PET-OMat-S (machine-learned potential) gives the (10-10) surface of MgTe (P63mc) (11.8 Å film) a surface energy of 0.37 J/m². GGA-PBE predicts that Pt₃Ni₃Sb₂ (platinum nickel antimonide) (P4̄m2) has a density of states within about 0.4 eV of the Fermi level of 0.829 states/eV per atom. GGA-PBE gives C1 Ge3 Si2 (P3m1) a density of states within about 0.4 eV of the Fermi level of 0.088 states/eV per atom. r2SCAN meta-GGA predicts that Tl3AsSeS2 (Cm) (remark: doubtful: the cell and its end members may not have kept one structure) has an energy of mixing from Tl3AsSe3 and Tl3AsS3 in the R3m structure of 1.901 meV/atom. GGA-PBEsol gives the (110) surface of TiCrH (titanium chromium hydride) (Amm2) (8.7 Å thick film) (remark: doubtful) a work function of 3.58 eV. GGA-PBE predicts that a neutral Ta vacancy defect in iron(III) tantalate (FeTaO₄) (P2₁/c) (36 atoms/cell) (remark: doubtful) has a net spin moment of the cell of 0.334 μB and a largest spin moment on one atom of 3.168 μB. r2SCAN+rVV10 predicts that Mo2 Se2 Te6 W1 Zr1 (Pm) (remark: doubtful: it includes the strain energy of another functional's geometry) has a formation energy of -0.44 eV per atom. r2SCAN meta-GGA predicts that Al1 B1 N2 (P3m1) has a volume of 8.2 Å³ per atom. AM05 predicts that the (010) surface of PtPdGe2 (Pmc21) (12.3 Å film) has a density of states within about 0.2 eV of the Fermi level of 0.470 states/eV per atom. GGA-PBE predicts that a Si-for-As substitution in KCu₄As₂ (potassium copper arsenide) (R3̄m) (1 in every 8 substituted) has a lattice constant a of 4.121 Å, a lattice constant c of 26.33 Å, a mean distance from the doped site to its 7 nearest neighbours of 2.499 Å and a change in volume per atom of -0.234 %. rev-vdW-DF2 gives the (100) surface of TaNiSi₂ (tantalum nickel silicide) (Pmn2₁) (4.1 Å thick film) a work function of 4.58 eV. GGA-PBEsol predicts that the (100) surface of CaSc2CO2 (I4/mmm) (5.9 Å film) (remark: doubtful: it includes the strain energy of another functional's geometry) has a surface energy of 1.30 J/m². DFT-LDA gives neutral interstitial In in InAlS₃ (indium aluminum sulfide) (P6₃/mmc) (30-site supercell, all Δμ = 0 relative to the elemental phases) a formation energy of 2.18 eV. GGA-PBEsol gives Sn₃WO₈ (tin tungsten oxide) (Immm) a formation energy of -1.74 eV per atom. DFT-LDA predicts that chalcopyrite cadmium germanium arsenide has a volume of 24.5 Å³ per atom. GGA-PBE gives the (010) ordered Si₀.₅Ge₀.₅ surface (Cm) (7.9 Å thick hydrogen-passivated film) a calculated band gap of 1.15 eV. In experiments on Si0.5Ge0.5 (alloy, amorphous), the optical gap is 1.45 eV (film, hydrogenated a-Si,Ge:H, about 50 at.% Ge, glow discharge, Tauc plot). rVV10 predicts that an Al-for-Sn substitution in ZrSnTe₄ (zirconium tin telluride) (P3̄m1) (1 in every 4 substituted) has a density of states within about 0.4 eV of the Fermi level of 0.454 states/eV per atom. PET-OMat-S+D3(BJ) (machine-learned potential) predicts that a sheet of indium monoselenide (InSe) (R3m) (3L) has a cleavage energy of 0.33 J/m². MEAM (force field) gives intermetallic Fe₃Co₂Ni (Cmmm) (remark: doubtful: it relaxed to a cell whose proportions differ from the given one's by over 8%) a lowest optical phonon at the zone centre (negative if imaginary) of 61.13 cm⁻¹. GGA-PBE gives the (11-20) surface of In2CS (R3m) (3.8 Å film) an ionization potential of 5.18 eV. GGA-PBEsol gives Al1 B2 In3 P3 Sb3 (P31m) a density of 5.078 g/cm³, a mean distance to the nearest neighbour of 2.261 Å, a lattice constant a of 6.941 Å, a lattice constant c of 6.673 Å, a mean distance from Al to its 4 nearest neighbours of 2.629 Å and a mean distance from B to its 4 nearest neighbours of 2.239 Å. SevenNet-l3i5 (machine-learned potential) predicts that ordered Mg₀.₅Zn₀.₅SnO₃ (R3) has a formation energy of -1.80 eV per atom. GGA-PBE gives the (100) surface of TiMoSi2 (Pmn21) (3.9 Å film) (remark: doubtful: it includes the strain energy of another functional's geometry) a surface energy of 1.95 J/m². r2SCAN meta-GGA gives the (001) surface of TiNbN₂ (titanium niobium nitride) (I4₁/amd) (6.4 Å thick film) a work function of 2.68 eV. LAK predicts that the (101) surface of rutile MgF2 (P42/mnm) (10.3 Å film) (remark: doubtful: it includes the strain energy of another functional's geometry) has a surface energy of 0.99 J/m². BLYP predicts that a neutral Ga vacancy defect in Ga2 S2 Te1 (I4₁md) (30 atoms/cell) (remark: doubtful: the moment doesn't fit the electron count, so bands are partly filled on this k-mesh) has a net spin moment of the cell of 0.736 μB and a largest spin moment on one atom of 0.265 μB. GGA-PBEsol predicts that the (001) surface of NiIrGe (nickel iridium germanide) (P4/nmm) (12.2 Å thick film) has a density of states within about 0.2 eV of the Fermi level of 0.877 states/eV per atom. vdW-DF-C09 gives a sheet of BiVS2Se2 (Pm) (2 layers) a work function of 5.57 eV. GGA-PBEsol gives the (110) Br1 Cs3 I2 surface (P4/mmm) (6.3 Å thick film) an ionization potential of 5.14 eV. MACE-MPA-0 (machine-learned potential) gives ordered Sn₂Si₀.₅Ge₀.₅N₄ (Pm) a formation energy of -0.02 eV per atom. HSE06@PBE predicts that ordered Mg₀.₅Zn₀.₅O (Amm2) (biaxially strained by -0.5% in the (101̄0) plane) has a calculated widest gap near the Fermi level of 3.007 eV and a calculated gap between filled and empty levels of 3.007 eV. In the lab, Mg0.5Zn0.5O (alloy, P63mc) shows a band gap of 4.5 eV (film). AM05 gives the (110) CuAu-type LiBi surface (9.4 Å thick film) a density of states within about 0.2 eV of the Fermi level of 0.519 states/eV per atom.